Calculated properties

Pt2Au3 [R-3m], under an applied pressure of 8 GPa by r²SCAN → volume change -3.570 %
V2Pt3 [Immm], -3% biaxial strain in the (100) plane by MACE-MPA-0 (machine-learned potential) → energy relative to the unstrained structure 37.28 meV atom⁻¹, average in-plane stress (tensile positive) -13.52 GPa
orthorhombic-I hafnium oxide [Pbca], +1% strain applied along the [100] axis by r²SCAN → V/N 11.0 Å³ per atom; vs expt.: unstrained HfO2 (Pbca): volume = 11.04 Å³/atom (diffraction)
Cd3MnS3Se [P4/mmm] by vdW-DF2 (remark: not the ground state) → electronic density of states near the Fermi level (within about 0.2 eV) 0.093 states/eV per atom, spin polarisation of the electronic states near the Fermi level 69.26 %, largest local magnetic moment (spin contribution) 4.679 μB
α-lithium oxide by MACE-MPA-0 (machine-learned potential) → K0 84 GPa; vs expt.: bulk modulus = 90 GPa (anti-fluorite)
ordered Sc0.5In0.5BN2 [P4/mmm] by r²SCAN → electronic density of states near the Fermi level (within about 0.2 eV) 0.191 states/eV per atom
Cr2PtCu [P4/mmm] by r²SCAN → magnetization M 0.00 μB/atom
ordered Ge0.9Sn0.1 [I-4] by AM05 → formation energy per atom 0.01 eV/atom
Ag3BiSe4 [Pmm2] by HSE (remark: doubtful: it includes the strain energy of another functional's geometry) → total energy with respect to the I-42m-ordered phase 77.77 meV atom⁻¹
In2TeS [Ima2], +2.4% biaxial strain in the (001) plane by r²SCAN → d_max from In to its first coordination shell 4.297 Å, perpendicular strain ε⊥ along the (001) normal -1.695 %
Y3LuSc2O9 [P3m1] by MACE-MPA-0 (machine-learned potential) → formation energy per atom -3.62 eV/atom
TaRu4Al3 [P4/mmm] by HSE → formation energy per atom -0.93 eV/atom
CsUCuSe3 [Cmcm], under biaxial strain of +1.5% in the (100) plane by HSE → magnetization M 0.33 μB/atom
chalcopyrite AgAlS2 [I-42d], +4.5% shear strain between [110] and [001] by DD-RSH-CAM (remark: doubtful: differences from other cells or methods may come from unequal k-meshes, smearings or other settings) → calculated electronic band gap 3.64 eV; vs expt.: unstrained AgAlS2 (I-42d): band gap = 3.13 eV (single crystal, room-temperature gap)
HfMoNb [P4/nmm] by GGA-PBEsol → softest optical mode frequency at q = 0 (negative if unstable) 13.17 cm⁻¹
Cs3Ag2I [P4/mmm], +3% uniaxial strain along [100], other dimensions held by r²SCAN → energy relative to the unstrained structure 2.048 meV atom⁻¹, uniaxial stress (tension positive) 0.519 GPa